Computed values

Sn3PbO4 (P4mm, tetragonal) / HSE06@PBE / computed lowest direct bandgap: 0.694 eV
ordered GeS0.5Se0.5 (P21/m, monoclinic), nanosheet, 4 monolayers / rev-vdW-DF2 / computed lowest direct bandgap: 1.118 eV; vs measured: bulk GeS0.5Se0.5 (alloy, Pnma): smallest direct gap = 1.38 eV (polarised absorption and photoreflectance)
Ga3As2Bi (I-4m2), (100) surface, 4.2 Å film / LDA / computed lowest direct bandgap: 0.518 eV
cassiterite (SnO2), (100) surface, 11.9 Å thin film / HSEsol / computed lowest direct bandgap: 3.075 eV; vs measured: bulk SnO2 (P42/mnm): band gap = 3.62 eV (300 K)
CaC2-I (I4/mmm), (110) surface, 13.5 Å film / HSE06@PBE / computed lowest direct bandgap: 2.977 eV
ordered In0.5Ga0.5P0.5As0.5 (Pmn21, orthorhombic), (100) surface, 4.1 Å thin film / LDA / computed lowest direct bandgap: 1.736 eV
SnGeSTe (Cm), (010) surface, 6.3 Å film / HSE06@PBE / computed lowest direct bandgap: 1.321 eV
ZrLi2N2 (P-3m1, trigonal), (10-11) surface, 10.0 Å thin film / HSE06@PBE / computed lowest direct bandgap: 2.578 eV